When spinel ZFO in #227 is calculated with r²SCAN, the maximum on-site magnetic moment is 3.90 μ_B, the saturation magnetization is 0.00 T and the energy by which FM order is favored over the best competing order is -34 meV per magnetic atom. Measurements on it find an ordered moment of 4 μB (for Fe, 4.2 K). Measurements on ZnFe2O4 (spinel, Fd-3m) find a saturation magnetisation of 0.319 T (film, nanostructure, sputtered, annealed 200 C in air, nanocrystalline, cation-disordered, field in plane). When the (102) facet of Ga4SnSb2Te in #121 is calculated with r²SCAN, the γ_surf is 0.55 J/m2. When MgNi2Sb in Fm-3m is calculated with r²SCAN, the V/N is 14.3 Å³ per atom. Experimentally, MgNi2Sb (Fm-3m) has a volume of 13.84 Å³/atom (diffraction). We ran r²SCAN on the (221) surface of TaOs3 in Pm-3m and found that its work function is 4.65 eV. When MgHg2S3 in Imm2 is calculated with HSE06 with spin-orbit coupling, the computed E_gap is 1.53 eV. When LiMgPdSn in F-43m is calculated with RPBE (remark: +3.83 eV on another face), the adsorption energy of atomic carbon at the GGA-RPBE level is 3.626 eV. When the (100) facet of CdGa2SnAs4 in #121 is calculated with r2SCAN+rVV10, the γ_surf is 0.85 J/m2. When LiAu3Ga3 in R-3 is calculated with r²SCAN, the magnetic moment is 0.00 μ_B/atom. When the (10-10) facet of Nb4AlC3 in #194 is calculated with r²SCAN, the work function is 3.88 eV. We ran r2SCAN+rVV10 on AgCdInS3 in #122 and found that its calculated density is 4.87 g cm⁻³, its formation energy with respect to competing phases is 8 meV per atom and its cohesive energy of the solid is 3.36 eV per atom. When Ca3Cu3Ga8 in #71 is calculated with r²SCAN, the calculated density is 5.79 g cm⁻³, the formation energy with respect to competing phases is 20 meV per atom, the cohesive energy of the solid is 3.32 eV per atom and the D(EF) is 0.25 per eV per atom. When the (010) surface of LiSiF5 in P-1 is calculated with r2SCAN+rVV10, the γ_surf is 0.42 J/m2. When Sr4Cu2O7 in #12 is calculated with r²SCAN, the B0 is 109 GPa. When interstitial Zn in WSe2 in P63/mmc is calculated with the study of a defect in HSE06 (with r2SCAN+rVV10's lattice and size correction), the HSE06 donor charge transition level below the conduction band minimum is 0.62 eV and the HSE06 energy separation between the deepest defect level and the nearest band edge is 0.62 eV. We ran r²SCAN on Ra4OF6 in #137 and found that its B0 is 51 GPa. We ran HSE on LaTmCu2W4O16 in #1 and found that its calculated density is 7.58 g cm⁻³ and its formation energy with respect to competing phases is 45 meV per atom. When the (100) facet of B19 MoIr in #51 is calculated with r²SCAN, the γ_surf is 2.68 J/m2. We ran r2SCAN+rVV10 on Y7In3N2 in #139 and found that its formation energy per atom is -1.08 eV per atom. We ran r²SCAN on Cu4FeSe4 in #121 and found that its maximum on-site magnetic moment is 3.31 μ_B, its saturation magnetization is 0.27 T, its magnitude of the spin polarization at the Fermi level is 100 % and its energy by which FM order is favored over the best competing order is 31 meV per magnetic atom. We ran HSE on aluminium tantalate in #60 and found that its minimum vertical separation between the two lowest conduction bands near the CBM (HSE06, up to 5 eV) is 0.00 eV. We ran r2SCAN+rVV10 on Sr3Ga2O6 in #148 and found that its calculated density is 4.68 g cm⁻³, its formation energy with respect to competing phases is 57 meV per atom and its cohesive energy of the solid is 5.27 eV per atom. We ran r²SCAN on the (101) facet of Ta4GeB in #124 and found that its work function is 3.73 eV. When Ba6Sc2Al4O15 in #9 is calculated with r²SCAN, the optical dielectric constant calculated with r2SCAN is 3.73. We ran HSE on zinc-blende ZnTe and found that its p-type Fermi surface complexity factor calculated with the HSE06 hybrid functional is 2.0, its minimum effective mass of holes over all directions at the HSE06 level is 0.47 m_0, its HSE06-calculated hole mass mh along the highest-mass direction is 0.47 m_0, its smallest HSE06-calculated vertical energy distance from the hole band to the next band near the VB edge is 0.00 eV, its assured hole complexity factor calculated with the HSE06 hybrid functional is 2.0 and its assured HSE06 hole DOS effective mass is 0.73 m_0.